Computed values

| Formula | Symmetry | Case | Method | Remark | Result | expt. |
|---|---|---|---|---|---|---|
| rhombohedral ordered CdSe0.5Te0.5 | R3m, no. 160 | -3% biaxial strain in the (0001) plane | PBEsol | - | strain energy 14.51 meV per atom; average in-plane stress (tensile positive) -2.406 GPa | - |
| trigonal TiCl2 | P-3m1, no. 164 | - | LDA+U | - | theoretical energy gap 0.00 eV | - |
| tetragonal TaGe2 | I4/mmm, no. 139 | - | LDA | - | DOS within ~0.2 eV of E_F 0.270 states/eV per atom; average Fermi velocity 7.907 10⁵ m/s | - |
| cubic CoCuCr4O8 | F-43m, no. 216 | - | MACE-MPA-0 (machine-learned potential) | not the ground state | atomic volume 10.7 A^3/atom | - |
| GaBO2S | Ima2 | - | PBE+D3(BJ) | - | hole effective mass m_h* harmonically averaged over directions 3.256 m_e | - |
| Ba2YTaF12 | C222 | +2% uniaxial strain along [010], other dimensions held | PET-OMat-S (machine-learned potential) | - | strain energy 1.822 meV per atom; uniaxial stress (tension positive) 1.794 GPa | - |
| orthorhombic NbSn2 | Fddd, no. 70 | +1% uniaxial strain along [010], other dimensions held | LDA | - | DOS within ~0.4 eV of E_F 0.522 states/eV per atom; strain energy 1.122 meV per atom; uniaxial stress (tension positive) 1.834 GPa | - |
| monoclinic Hf2VNiSi4 | Pm, no. 6 | - | PBEsol | - | ΔH_f -0.49 eV atom⁻¹ | - |
| SiO2 | P3221 | at 9 GPa | non-SCC DFTB (tight binding) | - | atomic volume 10.3 A^3/atom | SiO2 (P3121) at ambient pressure: volume 12.56 Å³/atom (diffraction) |
| SrMgSe2 | R-3m | -0.75% biaxial strain in the (0001) plane | PBEsol | - | frequency of the lowest Γ-point optical mode (negative values denote imaginary frequencies) 117.0 cm⁻¹; average high-frequency dielectric constant 6.165 | - |
| rhombohedral PdCo | R-3m, no. 166 | - | PBE | not the ground state | DOS within ~0.4 eV of E_F 1.567 states/eV per atom; maximum site-projected spin moment 1.995 μ_B | PdCo (alloy, Fm-3m): ordered moment 2 μB (for Co, neutron diffuse scattering) |
| tetragonal ordered Ta0.5Nb0.5Se4 | P422, no. 89 | +1.6% biaxial strain in the (001) plane | PET-OMAD-S (machine-learned potential) | - | strain energy 4.145 meV per atom; average in-plane stress (tensile positive) 1.812 GPa | - |
| monoclinic CoIn2MnO6 | P2_1/c, no. 14 | - | r²SCAN | - | maximum site-projected spin moment 3.080 μ_B | - |
| InAlP2 | R3m | -1% biaxial strain in the (0001) plane | HSE03 | - | theoretical lowest direct bandgap 1.826 eV | Al0.5In0.5P (alloy, F-43m): smallest direct gap 2.61 eV (film, 6e+17 carriers per cm³, p-type cladding layer in laser structure, photoreflectance) |
| trigonal ZrPtSe4 | P-3m1, no. 164 | - | PBE+D3(BJ) | - | unit cell dimension a 3.729 angstrom; unit-cell edge length c 11.08 angstrom; ρ 7.492 g/cc; nearest-neighbor distance averaged over all atoms 2.602 angstrom | - |
| orthorhombic HfTi2TaSi4 | Pmmm, no. 47 | - | RPBE | - | DOS within ~0.2 eV of E_F 0.585 states/eV per atom | - |